Benchmark for FeTeBr7 (P1)

Volume
- calculated, r2SCAN+U+rVV10: 32.94 Å³/atom
- calculated, r2SCAN+rVV10: 32.71 Å³/atom
- lab: 33.42 Å³/atom (diffraction)